AgF4Mn [C2/m]; r2SCAN+U+rVV10; largest atomic moment: 3.31 μB; magnetisation: 0.00 T; lead of parallel spins over the best other order: -1 meV per magnetic atom
GaLiSe2 [I-42d]; DFT (PBE); net moment: 0.00 μB/atom
PbPdY [P-62m]; DFT (PBE); net moment: 0.00 μB/atom
alpha-B3BiO6; DFT (PBE); energy of formation: -2.14 eV/atom
GdHf2TaB6 [Pm]; r2SCAN meta-GGA; largest atomic moment: 7.07 μB; magnetisation: 0.00 T; size of the spin polarisation at Fermi level: 0.0 %; lead of parallel spins over the best other order: -3 meV per magnetic atom
Be2Rh [P-62m]; r2SCAN meta-GGA; volume: 10.4 Å³/atom
Bi2MgMn2 [P4_2/nnm]; r2SCAN+rVV10; density: 6.51 g/cm³; energy above competing phases: 224 meV/atom; cohesive energy: 2.67 eV/atom; states at Fermi level: 0.07 per eV per atom
RbKS [Pnma]; r2SCAN meta-GGA; density: 2.67 g/cm³; energy above competing phases: -8 meV/atom; cohesive energy: 2.76 eV/atom
CsF4V [P4/mmm]; r2SCAN+U+rVV10; energy of formation: -3.22 eV/atom
CePd4Sb12 [Im-3]; r2SCAN meta-GGA; density: 7.70 g/cm³; energy above competing phases: 92 meV/atom; cohesive energy: 3.32 eV/atom; states at Fermi level: 0.71 per eV per atom
β-tin Ge [I41/amd]; DFT (PBE); density: 6.25 g/cm³; energy above competing phases: 229 meV/atom; cohesive energy: 3.50 eV/atom; states at Fermi level: 0.40 per eV per atom; vs measured: Ge (diamond structure, Fd-3m): cohesive energy 3.85 eV per atom (single crystal); Ge (fcc, Fd-3m): density 5.32 g/cm³ (293 K)
Ni7O8 [P4/mmm]; PBE+U; volume: 10.0 Å³/atom
C4CaO4 [I4_1/amd]; r2SCAN meta-GGA; volume: 13.5 Å³/atom
FeO [I4_1/a]; r2SCAN+U; largest atomic moment: 3.43 μB; vs measured: FeO (Fm-3m): ordered moment 4.03 μB (for Fe, for the composition Fe₀.₉₉O, at 8 K, by neutron diffraction, on a powder)
stibnite Sb2S3 [Pnma]; r2SCAN+rVV10; volume: 24.7 Å³/atom; vs measured: volume 24.16 Å³/atom (diffraction)
CdCu2HfTe4 [P-42m]; HSE06 hybrid DFT; computed least direct gap: 2.29 eV
CoGeOsTa [F-43m]; r2SCAN meta-GGA; shear modulus: 66 GPa; Young's modulus: 183 GPa
CrO7RuSr3 [I4mm], double counting: following, kelvin: 600; PBEsol+DMFT at 600 K with no U on the anions; magnetic ions' share of the states at the poorer edge of the gap by DMFT, taken as 0 if there is no gap or a wide band sets it: 0.0 %
CrO3Rb2 [Pbcn]; r2SCAN+U; volume: 17.0 Å³/atom
Cs4CuO4 [P-42_1c]; r2SCAN meta-GGA; density: 4.75 g/cm³; energy above competing phases: 130 meV/atom; cohesive energy: 3.02 eV/atom
O6Pa2Sr [P-31m]; r2SCAN meta-GGA; electronic permittivity by r2SCAN: 3.82
Ba2PbHfO6 [Fm-3m]; HSE06 hybrid DFT; net moment: 0.00 μB/atom
LaLiMn2O6 [R32]; r2SCAN meta-GGA; energy of formation: -2.47 eV/atom
MoO6Ra2Sr [R-3]; r2SCAN meta-GGA; density: 7.44 g/cm³; cohesive energy: 5.56 eV/atom
BIr3Sc [Pm-3m]; r2SCAN meta-GGA; density: 15.05 g/cm³; cohesive energy: 7.02 eV/atom; states at Fermi level: 0.42 per eV per atom
RbIrTe2 [R-3m]; r2SCAN meta-GGA; density: 7.50 g/cm³; energy above competing phases: 29 meV/atom; cohesive energy: 3.72 eV/atom
CrLaO6Os [P-31c]; r2SCAN+rVV10 (remark: the magnetic order is undecided); net moment: 0.56 μB/atom
Cl5CoTl3 [I4/mcm]; r2SCAN+U; volume: 28.4 Å³/atom; vs measured: volume 28.62 Å³/atom (diffraction)
Hg4S6Si [Cc]; r2SCANh; net moment: 0.00 μB/atom
SbTe2Tl [R-3m]; r2SCAN+rVV10; computed band gap: 0.21 eV
Mn2NaO4 [Pnma]; r2SCAN+U; net moment: 1.00 μB/atom
Br7GeOP [R3]; r2SCAN+D4; net moment: 0.00 μB/atom